Computed values

NaBaSb [F4̄3m, #216] by HSE06 → computed smallest direct gap 2.17 eV
RbAlSiO4 [P63] by HSE06 → computed smallest direct gap 6.43 eV
Si3O4F4 [I-42d] by r²SCAN → computed smallest direct gap 6.92 eV
CuMoCl4 [Cmcm] by r2SCAN+U+rVV10 → computed smallest direct gap 1.72 eV
LiHCO₃ [Cc, #9] by HSE06 → computed smallest direct gap 7.80 eV, calculated density 1.95 g/cm^3, decomposition energy (negative if stable) 28 meV/atom
Ba₅Zn₂Th₂O₁₁ [I4/mmm, #139] by HSE06 → computed smallest direct gap 3.67 eV
GdBiSe₃ [R3m, #160] by r2SCAN+rVV10 → computed smallest direct gap 1.36 eV
CsHgBi [Cmcm, #63] by GGA-PBE → computed smallest direct gap 0.58 eV
La₃Au₃Sb₄ [I4̄3d, #220] by GGA-PBE → computed smallest direct gap 0.69 eV; vs experiment: smallest direct gap = 0.7 eV (polycrystal, optical reflectivity)
Ca2NI [P63/mmc] by r2SCANh → computed smallest direct gap 3.54 eV, calculated density 4.04 g/cm^3, decomposition energy (negative if stable) -71 meV/atom
cubic antiperovskite Na₃HTe by HSE06 → computed smallest direct gap 3.74 eV
Cs₂TlNiO₄ [Aem2, #39] by r2SCAN+U → computed smallest direct gap 1.67 eV
Ruddlesden–Popper Ba₃Sn₂O₇ by HSE06 → computed smallest direct gap 3.87 eV
Cs₂PbSnI₆ [Fm3̄m, #225] by HSE06 → computed smallest direct gap 1.33 eV, calculated density 4.47 g/cm^3, decomposition energy (negative if stable) 10 meV/atom; vs experiment: CsPb0.5Sn0.5I3 (alloy, Pnma): band gap = 1.34 eV (film, optical absorption)
HgI₂ [Cmce, #64] by r2SCAN+D4 → computed smallest direct gap 2.16 eV; vs experiment: HgI2 (tetragonal, P42/nmc): band gap = 2.13 eV (298 K)
TlGa4AsP4 [I-4] by HSE06 → computed smallest direct gap 1.82 eV